We ran DFT (r2SCAN) on orthorhombic O₅TiY₂ and found that its calculated energy band gap is 3.86 eV. When F₄Nb₄O₁₂PbSn₃ (space group P1) is calculated with r²SCAN+rVV10, the formation energy is -2.60 eV atom⁻¹. When lanthanum aluminum fluoride (LaAlF₆) (space group R3̄) is calculated with DFT (r2SCAN), the K0 is 90 GPa. When AsCs₂CuSe₄ (space group I4̄) is calculated with hybrid DFT (HSE06), the magnetic moment per atom is 0.00 μ_B/atom. We ran hybrid DFT (HSE06) on potassium scandium oxide (KScO₂) (space group R3̄m) and found that its calculated smallest direct gap is 5.90 eV. When YFe2Si2 (space group I4/mmm) is calculated with DFT (r2SCAN), the average volume per atom is 15.6 Å³ per atom. When a magnesium-for-scandium substitution (Mg_Sc) in BiI₃₀IrSb₄Sc₄ (space group P1) is calculated with r²SCAN+rVV10, against HSE06's band edges, the acceptor level above the VBM is 0.57 eV, the deepest defect level measured from the nearest band edge is 0.57 eV, the defect emission peak energy is 1.90 eV and the classical energy barrier to non-radiative capture at the defect is 3.41 eV. When the Cu₆Ni₃₀Ta₆Te₆Tl(001) surface (space group Cmmm) (spin-unpolarized) is calculated with r²SCAN+rVV10, the electron work function is 3.49 eV. When the (111) surface of ThAl3 (space group Pm-3m) is calculated with DFT (r2SCAN), the specific surface energy is 1.09 J m⁻². When TiRuO3 (space group R-3) is calculated with DFT-PBEsol, the formation energy is -1.93 eV atom⁻¹. When rhenium iridium silicide (ReIrSi₂) (space group P2₁) is calculated with DFT (r2SCAN), the ρ is 13.18 g/cm^3, the signed distance to the hull of all other phases (positive above) is 105 meV per atom, the atomisation energy per atom is 6.43 eV atom⁻¹ and the Fermi-level density of states is 0.09 per eV per atom. We ran DFT (r2SCAN) on mercury manganese oxide (Hg₂Mn₂O₇) (space group Fd3̄m) and found that its formation energy is -1.14 eV atom⁻¹. When F₂NiSiSm₂ (space group P6₃/mmc) is calculated with r²SCAN, with faces that a learned potential relaxed and DFT didn't, the nanoparticle formation energy ΔEf at a size of 5 nm, using slab models relaxed only with a machine-learned interatomic potential is -2.240 eV atom⁻¹. When a (001)-oriented surface of chromium gallium boride (Cr₄GaB₄) (space group Pmmn) is calculated with RPBE, the energy of hydrogen adsorption with the revised Perdew–Burke–Ernzerhof (RPBE) functional is -0.29 eV, the energy of sulfur adsorption with the revised Perdew–Burke–Ernzerhof (RPBE) functional is -0.87 eV and the ΔE_H* − ΔE_S* (RPBE) is 0.59 eV. When ClF₃₂K₁₅N₁₆O₁₆ (space group P1) is calculated with DFT (r2SCAN), the high-frequency dielectric constant ε∞ (r2SCAN) is 2.27. When Al₂MgOs₂Ru₄Si₇ (space group P1̄) is calculated with DFT (r2SCAN), the average volume per atom is 14.1 Å³ per atom. We ran DFT (r2SCAN) on Y4Si2O7S3 (space group I41/amd) (face: (0 0 1)) and found that its {001} Wulff area fraction is 19 %. We ran DFT (r2SCAN) on the intermetallic Nb₄Al(111) surface (space group Fmmm) and found that its electron work function is 3.81 eV. We ran DFT (r2SCAN) on Mn7Al6B28 (space group P6/m) and found that its average volume per atom is 8.5 Å³ per atom. We ran r²SCAN+rVV10 on AsPRu₂ (space group P2₁/m) and found that its magnetic moment per atom is 0.00 μ_B/atom. When Hg(HF₂)F·H₂O (space group P2₁/m) is calculated with G₀W₀@r²SCAN, the calculated electronic energy gap Eg in the G0W0 approximation is 5.61 eV. When indium gallium oxide (InGaO₃) (space group Pnma) is calculated with DFT (r2SCAN), the K0 is 154 GPa. When B₂BaO₄ (space group R3̄) is calculated with DFT (r2SCAN), the elastic shear modulus is 17 GPa and the Young's modulus (Y) is 46 GPa. As measured, B2BaO4 (β, R3) has a shear modulus of 11 GPa and a Young's modulus of 30 GPa. We ran DFT (r2SCAN) on AlO₃Sc perovskite (space group Pnma) and found that its average volume per atom is 9.3 Å³ per atom. As measured, AlO3Sc (Pnma) has a volume of 9.30 Å³/atom (diffraction). When NaO₁₂Pb₃SnV₃ (space group P3̄) is calculated with hybrid DFT (HSE06), the calculated smallest direct gap is 3.41 eV, the ρ is 5.55 g/cm^3 and the signed distance to the hull of all other phases (positive above) is 30 meV per atom. We ran DFT (r2SCAN) on HS₁₈Ti₉ (space group P3m1) and found that its average volume per atom is 19.7 Å³ per atom. We ran DFT (r2SCAN) on the AlGeNaO₄(010) surface (space group Pna2₁) and found that its specific surface energy is 1.13 J m⁻². We ran DFT (r2SCAN) on nickel tin germanide (Ni₃SnGe₂) (space group P6/mmm) and found that its ρ is 8.24 g/cm^3, its signed distance to the hull of all other phases (positive above) is 53 meV per atom, its atomisation energy per atom is 4.36 eV atom⁻¹ and its Fermi-level density of states is 0.57 per eV per atom. We ran DFT (r2SCAN) on zirconium nickel silicide (Zr₂Ni₃Si) (space group P6₃/mmc) and found that its average volume per atom is 14.0 Å³ per atom. We ran DFT (r2SCAN) on the (001) surface of Ca5Mg4N6 (space group C2/m) and found that its specific surface energy is 0.60 J m⁻². We ran r²SCAN+rVV10 on intermetallic SrAg₂Au₄ (space group I4/mmm) and found that its formation energy is -0.37 eV atom⁻¹. We ran DFT (r2SCAN) on O₄TeZr (space group P2₁/c) and found that its formation energy is -2.37 eV atom⁻¹.